Mg3RhCu2, (110) film, about 9 Å thick, with In for the outermost Mg | HSEsol | calculated energy band gap: 0.00 eV
monoclinic Cu4 La3 Ru2 (space group C2/m, No. 12), (010) slab, film thickness 8.4 Å | vdW-DF3-opt2 | work function Φ: 3.64 eV
cubic Ge4 Li4 Lu3 Pt4 Y1 (space group P-43m, No. 215) | hybrid DFT (HSE06) | average volume per atom: 16.7 Å3/atom
rhombohedral Ag2 Cl6 Rh1 (space group R-3, No. 148), nanosheet, layer number N = 1 | BEEF-vdW | average DOS within approximately ±0.2 eV of the Fermi level: 1.353 states/eV per atom
trigonal Ba1 Ca1 Li2 P2 (space group P-3m1, No. 164) | DD-r2SCANH | calculated largest Eg near the Fermi energy: 1.691 eV | calculated E_gap (HOMO-LUMO): 1.691 eV
tetragonal Ca1 Y8 (space group I4/mmm, No. 139), (110) slab, film thickness 22.6 Å | DFT-PBEsol | average DOS within approximately ±0.2 eV of the Fermi level: 1.829 states/eV per atom
Li2RaSiS4 (space group I-42m), neutral Ra vacancy, 32-atom cell | mTASK | total magnetic moment per cell: 1.999 Bohr magnetons | largest atomic spin magnetic moment: 0.142 Bohr magnetons
tetragonal Al1 B2 Mg2 Rh5 (space group P4/mbm, No. 127), B-site N (NB), 1/8 substitution | DFT-PBEsol | average DOS within approximately ±0.4 eV of the Fermi level: 0.270 states/eV per atom
cubic Ag3 As1 O4 (space group P-43n, No. 218), As-site Ta (TaAs), 1/4 substitution | HISS | average DOS within approximately ±0.4 eV of the Fermi level: 0.000 states/eV per atom
tetragonal Al2 Hf1 Ti2 (space group P4/mbm, No. 127), (100) slab, film thickness 14.7 Å | rVV10 | work function Φ: 4.08 eV
cubic Ba1 In1 Pt4 (space group F-43m, No. 216), neutral vacant Ba site (VBa), 24-atom host supercell, chemical potentials taken from the elemental phases | r2SCAN+SOC | formation energy E_f: 1.83 eV
V2Te3, sheet | BEEF-vdW | average DOS within approximately ±0.4 eV of the Fermi level: 0.663 states/eV per atom
tetragonal Ag1 La5 Zn4 (space group P4/mmm, No. 123) | hybrid DFT (HSE06) | calculated energy band gap: 0.00 eV
monoclinic Cd1 Cs2 F6 K1 (space group C2/m, No. 12), neutral K-on-Cs antisite (KCs), 30-atom host supercell, chemical potentials taken from the elemental phases | DFT (r2SCAN) | formation energy E_f: 0.41 eV
CdAs2 (space group I4122), As-site Br, 1-in-16 replacement | r2SCAN+D3(BJ) | substitution energy: 0.69 eV
tetragonal In1 Sb3 Sn2 (space group I4/mmm, No. 139), Sb-site S (SSb) (next to 1 In and 5 Sn), 1/15 substitution | DFT (r2SCAN) | a-axis lattice constant: 4.315 angstrom | c: 18.28 angstrom | average bond length at the dopant site (6 nearest neighbors): 2.967 angstrom | volume change per atom: -1.117 %
tetragonal As1 Bi1 Sc2 Zr2 (space group I4mm, No. 107), neutral vacant Bi site (VBi), 30-atom host supercell, chemical potentials taken from the elemental phases | PET-MAD-S 1.6 (machine-learned potential) | formation energy E_f: 3.34 eV
In3Ga3P2Sb2As2 (space group C2) | DFT (r2SCAN) | D_calc: 5.252 g/cc | nearest-neighbor distance averaged over all atoms: 2.519 angstrom | a-axis lattice constant: 17.84 angstrom | b-axis length: 5.957 angstrom | c: 6.004 angstrom | angle between the a and c axes of the conventional cell: 90.06 deg
trigonal Cd1 O8 Zn7 (space group P3m1, No. 156), neutral native O interstitial (O_i), 48-atom host supercell, chemical potentials taken from the elemental phases | DFT-PBEsol | formation energy E_f: 1.40 eV
In3SbTe2 (space group C2/m), Cl substituting for Te, 1 in 10 | DFT (r2SCAN) (remark: doubtful: it includes the strain energy of another functional's geometry) | substitution energy: -0.71 eV
kesterite BeCu2SnSe4, Cu-site Pt (PtCu) (site 1 of 2), 1/8 substitution | DFT-PBEsol | calculated E_gap (HOMO-LUMO): 0.000 eV
InAl2P2As (space group P63mc) | DFT (LDA) | hole effective mass (harmonic mean over directions): 0.227 m_e
monoclinic Al2 In3 P5 (space group Cm, No. 8), neutral vacant Al site (VAl) (site 1 of 2), 30 atoms per supercell | DFT (r2SCAN) | calculated largest Eg near the Fermi energy: 0.720 eV | calculated E_gap (HOMO-LUMO): 0.000 eV; vs lab value: Al2 In3 P5 (alloy, P63mc): band gap 2.23 eV (nanostructure, 300 K, photoluminescence)
orthorhombic Mo3 Se4 Te4 W1 (space group Pmm2, No. 25), Mo-site Fe (FeMo) (site 3 of 3), 1/6 substitution | hybrid DFT (HSE06) | calculated largest Eg near the Fermi energy: 0.713 eV | calculated E_gap (HOMO-LUMO): 0.713 eV
La2CuMn3Ge4 (space group P-4m2) | DFT (r2SCAN) | a-axis lattice constant: 4.229 angstrom | c: 10.91 angstrom
tetragonal Ga4 Si1 Sr2 Zn3 (space group P-4m2, No. 115), neutral vacant Zn site (VZn) (5-fold site), 30-atom host supercell, chemical potentials taken from the elemental phases | BEEF-vdW | formation energy E_f: 0.86 eV
D019 WCo3 (space group P63/mmc, No. 194), Co-site Ga (GaCo), doped with 16.7% gallium | DFT-PBEsol | a-axis lattice constant: 5.126 angstrom | c: 4.118 angstrom | average bond length at the dopant site (12 nearest neighbors): 2.556 angstrom | volume change per atom: 4.566 %
monoclinic Cd1 Pb3 S1 Se3 (space group Cm, No. 8) | DFT-PBEsol | hole effective mass (harmonic mean over directions): 0.250 m_e | Hill-averaged shear modulus GH: 23.83 GPa | Young's modulus E in the Hill approximation: 62.78 GPa | VRH Poisson's ratio: 0.317 | longitudinal wave velocity of the polycrystalline aggregate: 3.341 km/s
CsTiO6I (space group P312), (11-20) surface, 5.2 Å film | SevenNet-l3i5 (machine-learned potential) | E_surf: 0.44 J/m2
ecandrewsite (ZnTiO3) | DFT-PBEsol | E_form: -2.46 eV atom⁻¹; vs lab value: formation enthalpy -309.1 kcal/mol (298 K)
monoclinic Pt3 Se10 Zr2 (space group C2/m, No. 12), nanosheet, layer number N = 1 | rVV10 | hole effective mass (harmonic mean over directions): 0.755 m_e
trigonal Hf1 N2 Zr1 (space group P321, No. 150) | PET-OMat-S (machine-learned potential) | Hill-averaged shear modulus GH: 113.2 GPa | Young's modulus E in the Hill approximation: 289.3 GPa | maximum phonon frequency at Γ (simulation cell): 660.5 cm⁻¹ | E_mix (ref. ZrN and HfN, both P-62m): 3.051 meV atom⁻¹ | VRH Poisson's ratio: 0.277 | longitudinal wave velocity of the polycrystalline aggregate: 6.215 km/s